Computed values

Rb2FeF5 (space group P4/mmm) (+1.5% uniaxial strain along [001]) was studied in HSE06, where its magnetization M equals 0.00 μB per atom.

Within rev-vdW-DF2, GaB3N4 (space group Imm2) is found to have an electron effective mass of 0.58 mₑ.

Within PBEsol, MgZn5S4Se2 (space group P3m1, No. 156) is found to have an atomic volume of 20.8 A^3/atom.

Within SOGGA11, CCl3F3Ge (space group C2/m, No. 12) (remark: doubtful) is found to have a direction-averaged hole mass mh (harmonic mean) of 4.593 mₑ.

YAgSeTe (space group R-3m, No. 166) was studied in HSE06, where its calculated min. direct gap equals 2.650 eV.

Within PET-MAD-S 1.6 (machine-learned potential), Mg3Ag4Al (space group I4/mmm, No. 139) is found to have a compression modulus of 75 GPa.

wurtzite InAs (space group P63mc) was studied in TM (remark: doubtful: the gap is so narrow that the bands may be crossed or inverted), where its calculated min. direct gap equals 0.071 eV. Measurements on InAs (wurtzite, P63mc) find a band gap of 0.44 eV (nanostructure, 300 K, polarized photocurrent spectroscopy).

Within r2SCAN+rVV10, NbW2MoTe8 (space group P3m1, No. 156) is found to have a ΔEf of -0.24 eV/atom.

Cs4RbAuO2S (space group P4/mmm, No. 123) was studied in PBEsol, where its arithmetic mean of the Voigt and Reuss shear moduli equals 8.53 GPa, its aggregate Young's modulus Y (VRH) equals 22.75 GPa, its elastic stiffness constant C11 equals 39.95 GPa, its elastic stiffness constant C12 equals 9.16 GPa and its elastic stiffness constant C13 equals 13.29 GPa.

PtCu5Al6 (space group Cmmm, No. 65) was studied in r2SCAN, where its crystallographic density Dx equals 7.104 g/cm^3, its average nearest-neighbour interatomic distance equals 2.546 angstrom, its lattice parameter a equals 4.212 angstrom, its cell length b equals 12.59 angstrom, its c equals 5.947 angstrom and its mean distance between the copper site and the 8 closest atoms equals 2.570 angstrom.

Within r2SCAN+rVV10, PtCoNi (space group P3m1, No. 156) (remark: doubtful: it includes the strain energy of another functional's geometry) is found to have a ΔEf of 0.04 eV/atom.

CaCdAs (space group C2/m, No. 12) (in the unit cell of CaZnAs) was studied in PBEsol, where its arithmetic mean of the Voigt and Reuss shear moduli equals 16.83 GPa, its aggregate Young's modulus Y (VRH) equals 47.26 GPa, its Poisson's ratio (Voigt–Reuss–Hill average) equals 0.404, its longitudinal sound velocity vl (polycrystalline) equals 4.271 km/s and its transverse wave speed cT in a polycrystalline solid equals 1.717 km/s.

yttrium ruthenate pyrochlore (-2% (001) biaxial strain) was studied in MACE-MPA-0 (machine-learned potential), where its strain energy equals 9.189 meV/atom and its average in-plane normal stress (+ tensile, − compressive) equals -6.075 GPa.

Within LDA, Li2BaSnO4 (space group I-42m, No. 121) is found to have an atomic volume of 13.4 A^3/atom.

Within PET-OMAD-S (machine-learned potential), Al2Ga2BP5 (space group R3m) (R3m order with 14% unlike pairs) is found to have an energy measured from that of the R3m ordering with an unlike-pair fraction of 43% of 1.033 meV/atom.

NiCu2 (space group P-3m1, No. 164) was studied in r2SCAN, where its ΔEf equals 0.02 eV/atom.

IrB (iridium monoboride) (space group P-6m2, No. 187) was studied in r2SCAN, where its D(E) averaged from about 0.2 eV below to about 0.2 eV above EF equals 0.379 states/eV per atom and its mean carrier speed at the Fermi energy equals 4.595 10⁵ m/s.

hexagonal InGaO3 (space group P6_3/mmc, No. 194) was studied in r2SCAN, where its ΔEf equals -2.00 eV/atom.

TaVSi (space group P-62m, No. 189) was studied in r2SCAN, where its crystallographic density Dx equals 9.791 g/cm^3, its average nearest-neighbour interatomic distance equals 2.518 angstrom, its lattice parameter a equals 6.695 angstrom, its c equals 3.408 angstrom and its mean distance between the vanadium site and the 4 closest atoms equals 2.473 angstrom.

Within PBEsol, ScInB2O6 (space group R-3, No. 148) is found to have a direction-averaged hole mass mh (harmonic mean) of 1.508 mₑ.

Within MACE-MPA-0 (machine-learned potential), Ba5Sb2OTe (space group P4/mmm, No. 123) is found to have a compression modulus of 32 GPa.

Within HSE06, SnCd3STe3 (space group P3m1, No. 156) (+0.8% (11-20) biaxial strain) is found to have a lattice parameter a of 4.740 angstrom, a c of 14.22 angstrom, a crystallographic density Dx of 5.268 g/cm^3, an average nearest-neighbour interatomic distance of 2.774 angstrom, a d_min(S–first shell) of 2.563 angstrom and a first-shell S bond distance (max.) of 2.741 angstrom.

Within MACE-MPA-0+D3(BJ) (machine-learned potential), InGa3Al4As8 (space group R3m) is found to have a compression modulus of 78 GPa.

Li2S (dilithium sulfide) (space group P6_3/mmc, No. 194) was studied in PBEsol+D3, where its transverse wave speed cT in a polycrystalline solid equals 3.832 km/s and its θD from elastic constants equals 512.6 K.